According to revPBE, the (100) surface of Mn2Fe3 (space group C2/m) (6.9 Å film) (remark: doubtful) has a DOS within ~0.2 eV of EF of 1.670 states/eV per atom. At the GGA-PBE level, the manganese iron silicide Mn3Fe3Si2 (space group R3m) (remark: doubtful) shows a DOS within ~0.4 eV of EF of 0.767 states/eV per atom, a spin polarization near the Fermi level of 48.45 % and a maximum site-projected spin moment of 2.409 Bohr magnetons. At the r²SCAN level, Ba2ZrSnO6 (space group P4/mmm) shows a computed widest DOS gap near the Fermi level EF of 2.989 eV and a computed E_gap (HOMO-LUMO) of 2.989 eV. When BaZr0.5Sn0.5O3 (alloy, Pm-3m) is measured, the band gap is 4.2 eV (UV-vis diffuse reflectance at room temperature). According to r2SCAN+rVV10, a free-standing 2D crystal of BiSbSe3 (space group R3m) (thickness of 2 layers) (remark: doubtful) has an ionization potential (IP) of 5.5 eV. At the rev-vdW-DF2 level, the (11-20) surface of MoP (space group P-6m2) (6.5 Å film) (remark: doubtful: it includes the strain energy of another functional's geometry) shows an E_surf of 2.7 J m⁻². At the r2SCAN+rVV10 level, a free-standing 2D crystal of AgSb2AlSe5 (space group P3m1) (thickness of 2 layers) (remark: doubtful) shows a work function Φ of 3.9 eV. According to LDA, the indium scandium gallium oxide InScGa2O6 (space group R3) (remark: doubtful: it includes the strain energy of another functional's geometry) has a heat of formation of -2.5 eV atom⁻¹. According to r²SCAN, a neutral Au interstitial (Au_{i}) in strontium gold oxide SrAu2O4 (space group I41/a) (28-atom cell, chemical potentials of the pure elements) (remark: doubtful) has an E_form of 5.0 eV. At the TPSS level, ordered CaAs0.5P2.5 (space group Cm) shows a DOS within ~0.4 eV of EF of 0.055 states/eV per atom. At the GGA-PBEsol level, PdTeSe (space group P3m1) shows a DOS within ~0.2 eV of EF of 0.443 states/eV per atom and an average electron speed at the Fermi level of 6.170 10⁵ m/s. At the r2SCAN+rVV10+SOC level, the palladium nickel silicide PdNiSi2 (space group P21/m) shows a DOS within ~0.4 eV of EF of 0.308 states/eV per atom. At the GGA-PBEsol level, MgAl2 (space group P-3m1) shows a lattice parameter a of 2.976 Å and a c lattice constant of 14.22 Å. At the GGA-PBEsol level, Zn incorporated on the In sublattice (ZnIn) in InZr2C MAX phase (12.5% Zn substitution) shows a lattice parameter a of 3.324 Å, a c lattice constant of 14.89 Å, a ⟨d⟩ from the doped site to its 12 NNs of 3.219 Å and a volume change per atom of -0.672 %. At the r²SCAN level, the (11-20) surface of ordered Zr0.5Ti0.5N (space group R-3m) (4.7 Å slab) shows a DOS within ~0.2 eV of EF of 0.492 states/eV per atom. According to PET-OMAD-S (machine-learned potential), the (100) surface of ordered Cd0.2Zn0.8Te (space group I-4m2) (8.9 Å slab) has an E_surf of 0.3 J m⁻². According to PBE+D3(BJ), BiSbSeTe2 (space group Pm) has a lattice parameter a of 7.336 Å, a b of 4.252 Å, a c lattice constant of 10.17 Å and an angle between the a and c axes of the conventional cell of 103.1 °.